When beta-Sn (I41/amd) (resistance: 4, gap: 0.67) is calculated with a qubit's simulation, the qubit's frequency is 28.9 GHz.
We ran RPA on KPdF3 (R-3c, No. 167) and found that its J_1 (RPA, AFM positive) is 42.05 meV.
When LiEuN (P42/mmc) (U: 6.4) is calculated with r2SCAN+U, the mean atomic volume in Hubbard-U-corrected r2SCAN is 17.26 Å^3/atom, the r2SCAN+U nearest-neighbour exchange constant (J > 0 ferromagnetic) is 6 meV, the Σ_j J_ij (r2SCAN+U) is 18.2 meV and the θ_CW (r²SCAN+U) is 90 K.
We ran AMSET in r2SCAN on MgZn2O3 (Imm2, No. 44) and found that its 300 K electron drift mobility is 204 cm²/(V s) and its μ_h at room temperature is 12 cm²/(V s).
When cubic SrVO3 (Pm-3m, No. 221) (wavelength: 1064, diameter: 100, height: 30) is calculated with FDTD, the Q_abs(λ = 1064 nm) is 0.48, the wavelength at which the disc resonates is 1434 nm and the absorption efficiency of the disk at resonance is 3.60.
When Pb (Fm-3m) is measured, the volume is 30.32 Å³/atom (diffraction). We ran r²SCAN on fcc Pb and found that its cell volume per atom is 31.2 Å^3/atom.
When ZnO (density: 18, kelvin: 300, masses: electron 0.2 hole 2.94) is calculated with the equilibrium of acceptors and holes, the electron chemical potential at room temperature measured from the top of the valence band is 1.48 eV.
Measurements on InAs (F-43m) find a density of 5.68 g/cm³ (300 K) and a cohesive energy of 3.08 eV per atom (with the zero-point energy taken out). When InAs is calculated with r2SCAN+rVV10, the D_calc is 5.60 g cm⁻³, the signed distance to the hull of all other phases (positive above) is -274 meV/atom and the cohesive energy per atom is 3.21 eV/atom.
We ran DEVSIM on ordered In0.75Ga0.25P (P-43m, No. 215) (thickness: 1500, lifetime: 10) and found that its power conversion efficiency of the tandem solar cell is 33.8 %, its top-cell J_sc is 22.8 mA/cm², its short-circuit photocurrent density of the Si cell is 19.9 mA/cm² and its V_oc,top is 1.17 V.
We ran spin Monte Carlo on rhombohedral double perovskite La2NiMnO6 and found that its net magnetisation as a proportion of the fully aligned value is 100 %.
We ran r²SCAN on monoclinic Ga2O3 and found that its magnetic moment per atom is 0.00 μB/atom.
When CuPt-ordered In0.5Ga0.5P is calculated with r²SCAN, the cell volume per atom is 23.0 Å^3/atom.